Calculated properties

LuSi$_2$NbO$_8$ [I$\bar{4}$m2, tetragonal]; MACE-MPA-0+D3(BJ) (machine-learned potential); elastic constant C44 87.98 GPa; Poisson's ratio (Hill average) 0.306; longitudinal speed of sound in a polycrystal 7.686 km/s; transverse speed of sound in a polycrystal 4.064 km/s; elastic Debye temperature 608.2 K
ordered Si$_{1.5}$Ge$_{0.5}$C [Imm2, orthorhombic], biaxially strained by -2% in the (001) plane; LDA; density of states within about 0.2 eV of the Fermi level 0.125 states/eV per atom
GaAl$_2$P$_3$ [P3m1, trigonal], lattice parameters set to GaAl$_2$As$_3$ values; GGA-PBE (remark: without LO-TO splitting); highest zone-center phonon frequency 377 cm-1
ordered Sn$_{0.25}$Si$_{0.25}$Ge$_{0.5}$ [I$\bar{4}$2d, tetragonal], biaxially strained by +3% in the (001) plane; GGA-PBE; calculated band gap 0.00 eV
Cu$_2$InAlO$_4$ [P$\bar{3}$m1, trigonal], biaxially strained by +3% in the (10$\bar{1}$0) plane; GGA-PBEsol (remark: doubtful); energy relative to the unstrained cell 20.15 meV/atom; mean in-plane stress, positive in tension 9.401 GPa
ordered AlSe$_{0.75}$S$_{0.25}$ [P3m1, trigonal]; HSE; calculated smallest direct gap 3.018 eV
MgZn5Te6 [Cm]; GGA-PBE; volume 30.4 Å³/atom
ordered Ge$_{0.5}$Si$_{2.5}$N$_4$ [Pm, monoclinic], biaxially strained by +0.75% in the (001) plane; GGA-PBEsol; energy relative to the unstrained cell 1.612 meV/atom; mean in-plane stress, positive in tension 3.232 GPa
LaCoPtSi$_2$ [I$\bar{4}$m2, tetragonal]; GGA-PBEsol; net magnetic moment 0.20 μB/atom
ordered Cs$_{0.5}$Rb$_{1.5}$Se$_3$ [Cm, monoclinic], biaxially strained by -4.5% in the (001) plane; GGA-PBEsol; lattice constant a 10.53 Å; lattice constant b 7.350 Å; lattice constant c 8.224 Å; density 4.502 g/cm³; mean distance to the nearest neighbour 2.786 Å; shortest distance from Rb to its first shell of neighbours 3.282 Å
Au$_2$Na [Fd$\bar{3}$m, cubic], uniaxially strained by -1.5% along [110]; PET-OMAD-S (machine-learned potential); volume 19.6 Å³/atom; vs lab value: unstrained Au2Na (Fd-3m): volume = 20.16 Å³/atom (diffraction)
Mg$_2$TiSnO$_6$ [R3, rhombohedral], biaxially strained by -3.6% in the (10$\bar{1}$0) plane; PET-MAD-S 1.6 (machine-learned potential); volume 10.3 Å³/atom
fcc Pb; GGA-PBEsol; volume 29.8 Å³/atom; vs lab value: volume = 30.32 Å³/atom (diffraction)
Ni$_2$InSb [Pmn2$_1$, orthorhombic]; GGA-PBEsol (remark: doubtful: the k-mesh, or the interpolation on it, may be too coarse); density of states within about 0.2 eV of the Fermi level 0.380 states/eV per atom
GaAl2N3 [Cm], +0.75% biaxial strain in the (010) plane; PET-OMAD-S (machine-learned potential); energy relative to the unstrained cell 1.410 meV/atom; mean in-plane stress, positive in tension 2.815 GPa
Bi$_4$P$_2$Te$_5$Se [P3m1, trigonal], biaxially strained by +1% in the (10$\bar{1}$0) plane; optB88-vdW; volume 31.6 Å³/atom
HfNb$_2$VC$_4$ [R3m, rhombohedral], ε$_{biax}$ = +1% in the (0001) plane, all other strains zero; GGA-PBE; mean distance to the nearest neighbour 2.220 Å; shortest distance from Nb to its first shell of neighbours 2.237 Å; longest distance from Nb to its first shell of neighbours 2.258 Å
ordered InP$_{0.5}$Sb$_{0.5}$ [R3m, rhombohedral]; GGA-PBE (remark: doubtful); density of states within about 0.2 eV of the Fermi level 0.047 states/eV per atom
HfTaC$_2$ [P4/mmm, tetragonal]; SevenNet-l3i5 (machine-learned potential); shear modulus (Hill average) 170.1 GPa; Young's modulus (Hill average) 426.2 GPa; elastic constant C11 504.9 GPa; elastic constant C12 235.5 GPa; elastic constant C13 126.3 GPa; elastic constant C33 601.6 GPa; vs lab value: HfTaC2 (alloy, Fm-3m): Young's modulus = 559.3 GPa
ZrMo2ReS8 [#156]; PBE+D3(BJ); volume 18.3 Å³/atom
Sr2CoWO6 [Fm-3m]; GGA-PBE; net magnetic moment 0.30 μB/atom
PbFe$_2$HfO$_6$ [R3, rhombohedral]; GGA-PBE; volume 12.3 Å³/atom
CaC2-type BaC$_2$; r²SCAN; volume 23.1 Å³/atom
Sr$_2$ZrRuO$_6$ [I4/m, tetragonal]; GGA-PBEsol; density 6.030 g/cm³; mean distance to the nearest neighbour 2.109 Å; lattice constant a 5.627 Å